Computed values

When CaAl2Si2 (P-3m1) (+2% biaxial strain in the (0001) plane) is calculated with GGA-PBE, the strain along the (0001) plane normal is -1.197 %.

We ran GGA-PBE on beta-lead(IV) oxide (P42/mnm, no. 136) ([001] axis strained uniaxially by -3%) (remark: doubtful) and found that its lowest zone-center optical phonon frequency (negative if imaginary) is -27.29 cm^-1.

When monoclinic Sc2HfSiO7 (Cm, no. 8) is calculated with RPBE (remark: doubtful: it includes the strain energy of another functional's geometry), the enthalpy of formation is -3.08 eV/atom.

As measured, Al2SiO5 (P-1) has a formation enthalpy of -2593.8 kJ/mol (kyanite, 298.15 K). We ran GGA-PBEsol on kyanite (Al2SiO5) (remark: doubtful: it includes the strain energy of another functional's geometry) and found that its enthalpy of formation is -3.05 eV/atom.

As measured, Rb2MnSe2 (Ibam) has a = 7.352, b = 13.711, c = 6.574 Å (diffraction, on the paper's own axes). When orthorhombic Rb2MnSe2 (Ibam, no. 72) is calculated with GGA-PBE, the calculated density is 3.718 g/cm3, the ⟨d_NN⟩ is 2.952 angstrom, the lattice parameter a is 7.370 angstrom, the unit cell dimension b is 13.89 angstrom, the lattice parameter c is 6.699 angstrom and the mean distance between the selenium site and the 2 closest atoms is 2.576 angstrom.

When tetragonal KLaTi2O6 (P4/mmm, no. 123) (biaxial ε_∥ = -2.4%, (001) plane) is calculated with PET-OMat-S (machine-learned potential), the strain-induced change in total energy is 14.33 meV atom⁻¹ and the average in-plane stress (tensile positive) is -8.076 GPa.

We ran r²SCAN on monoclinic Zr2N2O (P21/m, no. 11) and found that its volume is 12.8 A^3/atom.

We ran GGA-PBE on monoclinic CdHg5Se6 (C2, no. 5) and found that its calculated density is 7.694 g/cm3, its ⟨d_NN⟩ is 2.550 angstrom, its lattice parameter a is 20.85 angstrom, its unit cell dimension b is 4.634 angstrom, its lattice parameter c is 7.419 angstrom and its β angle of the conventional unit cell is 106.8 degrees.

When orthorhombic HfSn3O8 (C222, no. 21) (-2.25% biaxial strain in (001), no Poisson relaxation) is calculated with GGA-PBEsol, the conduction-band effective mass is 0.33 m0.

When a sheet of In2TeSe (-1.5% biaxial strain in its plane) is calculated with GGA-PBEsol, the ⟨d_NN⟩ is 2.722 angstrom, the separation of the outermost nuclei along the surface normal is 5.508 angstrom, the minimum first-shell distance around Te is 2.794 angstrom and the maximum first-shell bond length around tellurium is 2.794 angstrom.

When hexagonal ordered InGa0.5Al0.5O3 (P-6m2, no. 187) ([0001] axis strained uniaxially by +0.8%) is calculated with DFT-LDA (remark: doubtful), the harmonic average of the effective mass of holes over crystal directions is 1.882 m0.

We ran DFT-LDA on CoAgCu (Imm2) (at 6 GPa) and found that its magnetization M is 0.52 μB per atom.

We ran PET-OMat-S+D3(BJ) (machine-learned potential) on Li2TaNbO6 (R3) and found that its volume is 11.1 A^3/atom.

When orthorhombic CuAgCr2Ti2S8 (Imm2, no. 44) ([100] axis strained uniaxially by +3%) is calculated with r2SCAN+rVV10, the largest on-site spin moment is 2.996 Bohr magnetons.

We ran GGA-PBE on hexagonal Li3P (P63/mmc) (+1% biaxial strain in the (11-20) plane, other dimensions held) (remark: without LO-TO splitting) and found that its highest Γ-point phonon frequency is 469 cm^-1.

Experiment gives YAlO3 (perovskite, Pnma) a formation enthalpy of -1813.4 kJ/mol (298 K). We ran AM05 on rhombohedral yttrium orthoaluminate (YAlO3) (R-3c, no. 167) (remark: doubtful: it includes the strain energy of another functional's geometry) and found that its enthalpy of formation is -3.35 eV/atom.

When tetragonal calcium titanium oxide is calculated with GGA-PBE, the energy per atom referenced to the Cmcm structure is 6.70 meV atom⁻¹.

We ran GGA-PBEsol on TiSiO4 (P21) and found that its volume is 20.5 A^3/atom.

We ran DFT-LDA on Ir3Co7 (P3m1) (at 2.5 GPa) and found that its magnetization M is 1.10 μB per atom.

When rhombohedral BeHg2Mg2Te5 (R3m, no. 160) is calculated with PET-OMAD-S (machine-learned potential), the lowest zone-center optical phonon frequency (negative if imaginary) is 14.55 cm^-1.

Measurements on unstrained GaN (P63mc) find a highest zone-centre phonon of 692 cm⁻¹ (300 K, inelastic x-ray scattering). We ran GGA-PBEsol on wurtzite gallium(III) nitride (+3.6% biaxial strain in (11-20), no Poisson relaxation) (remark: without LO-TO splitting) and found that its highest Γ-point phonon frequency is 609 cm^-1.

We ran GLLB-SC on trigonal ordered In0.5Al0.5N (P3m1, no. 156) (uniaxial [1-100] strain of +2.25%, laterally clamped) and found that its harmonic average of the effective mass of holes over crystal directions is 0.562 m0.

As measured, HgTe (F-43m) has a bulk modulus of 47.59 GPa. When wurtzite mercuric telluride is calculated with GGA-PBEsol, the bulk modulus B_0 is 43 GPa.

When tetragonal TiCuAl (I4mm, no. 107) is calculated with r²SCAN, the average DOS within approximately ±0.2 eV of the Fermi level is 0.635 states/eV per atom and the avg. Fermi velocity v_F is 3.327 10⁵ m/s.